DFT results

[revPBE] ReTe2, two-dimensional (2D) nanosheet: electronic DOS in a window of about ±0.2 eV centered on the Fermi energy = 0.668 states/eV per atom
[HSE06@PBE] Sr2HfSnO6 in C2/m, pressurized to 3 GPa: calculated minimum direct band gap = 5.851 eV
[GFN1-xTB (tight binding)] ordered W0.75Mo0.25Se2 in P-6m2: atomic volume = 19.0 A^3/atom
[DFT-r2SCAN] BaSrTi2O6 in Fm-3m, +0.5% biaxial strain in the (001) plane: atomic volume = 12.5 A^3/atom
[DFT-r2SCAN] Sn3P4 in P6_3/m: atomic volume = 29.6 A^3/atom
[DFT-PBEsol] ordered Mg0.8Zn0.2O in R-3m, -1% axial strain in the [0001] direction: average strain perpendicular to the loading direction = 0.197 %
[PET-OMat-S+D3(BJ) (machine-learned potential)] anatase-type SnO2: atomic volume = 14.0 A^3/atom [measured: SnO2 (P42/mnm): volume 11.92 Å³/atom (diffraction)]
[DFT-PBEsol] ordered HgS0.6Se0.4 in I-4m2: C44 = 22.80 GPa, Poisson's ratio νH in the Hill approximation = 0.378, polycrystalline longitudinal elastic wave velocity vl = 3.130 km s⁻¹, transverse elastic wave velocity in the polycrystal = 1.386 km s⁻¹, elastic Debye temperature θD = 155.8 K
[optB88-vdW] TiMoAl6 in C2/m: formation energy from the elements = -0.37 eV/atom
[HSE06@PBE] K3NaTe2O8 in P-3m1: calculated band gap = 4.50 eV
[DFT-PBEsol] NaTiAs in P4/nmm: electronic DOS in a window of about ±0.2 eV centered on the Fermi energy = 0.879 states/eV per atom, VRH shear modulus G = 19.65 GPa, Young's modulus (Voigt–Reuss–Hill average) = 51.47 GPa, C11 = 69.06 GPa, C12 = 35.13 GPa, C13 = 35.22 GPa
[SevenNet-l3i5 (machine-learned potential)] Y2Re2AlSb in Amm2: VRH shear modulus G = 39.84 GPa, Young's modulus (Voigt–Reuss–Hill average) = 108.2 GPa, Poisson's ratio νH in the Hill approximation = 0.358, polycrystalline longitudinal elastic wave velocity vl = 4.452 km s⁻¹, transverse elastic wave velocity in the polycrystal = 2.094 km s⁻¹, elastic Debye temperature θD = 253.2 K
[DFT-PBEsol] Pt6GeSi2 in P31m, pressurized to 6 GPa: ΔV/V0 = -2.933 %
[SevenNet-l3i5 (machine-learned potential)] Ru2Cu3 in R-3m (remark: without LO-TO splitting): ω_max(Γ) = 249 1/cm
[GFN1-xTB (tight binding)] ordered W0.75Mo0.25S2 in P-6m2, (0001) biaxial strain, ε = -4.5%: atomic volume = 15.9 A^3/atom
[PBE+U] AgAuNi2F6 in Cmcm: atomic volume = 12.7 A^3/atom